| Compound | Space group | Case | Functional | Remark | Cell volume per atom [A^3/atom] | observed |
|---|---|---|---|---|---|---|
| SnSeO | P3_1, No. 144 | (0001) plane strained biaxially by +0.5% | MACE-MPA-0+D3(BJ) (machine-learned potential) | - | 25 | - |
| Fe2Pd2Ni5 intermetallic | C2/m, No. 12 | (010) plane strained biaxially by -1.5% | r²SCAN | - | 12 | - |
| tetragonal TaRu | - | at a pressure of 4 GPa | MACE-MPA-0 (machine-learned potential) | - | 16 | TaRu (P4/mmm) at ambient pressure: volume 15.37 Å³/atom (diffraction) |
| Mo6MnFeAl4C4 | Cm, No. 8 | +2.4% axial strain in the [010] direction | GGA-PBEsol | - | 13 | - |
| H3GaNF3 | Aem2, No. 39 | (010) plane strained biaxially by +0.75% | PET-OMat-S+D3(BJ) (machine-learned potential) | - | 9 | unstrained H3GaNF3 (Aem2): volume 9.14 Å³/atom (diffraction) |
| TaNb10 | C2/m | at 5 GPa | GFN1-xTB (tight binding) | - | 18 | - |
| manganese silicide (Mn23Si6) | Fm-3m, No. 225 | at a pressure of 1.5 GPa | r²SCAN | doubtful | 14 | - |
| Ga3PAs2 | I-4m2, No. 119 | - | PET-OMAD-S (machine-learned potential) | - | 22 | - |
| YAlO2S | P4mm, No. 99 | (001) plane strained biaxially by -3.6% | HSE | - | 14 | - |
| cobalt gallium germanide (Co2GaGe) | Fm-3m, No. 225 | +0.75% axial strain in the [111] direction | PET-OMat-S (machine-learned potential) | - | 12 | - |
| Ag4Mg5Tl intermetallic | P4/mmm, No. 123 | (001) plane strained biaxially by +1.5% | PET-OMat-S (machine-learned potential) | - | 20 | - |
| MnPd2Ga intermetallic | Fm-3m, No. 225 | - | DFT-LDA | - | 14 | - |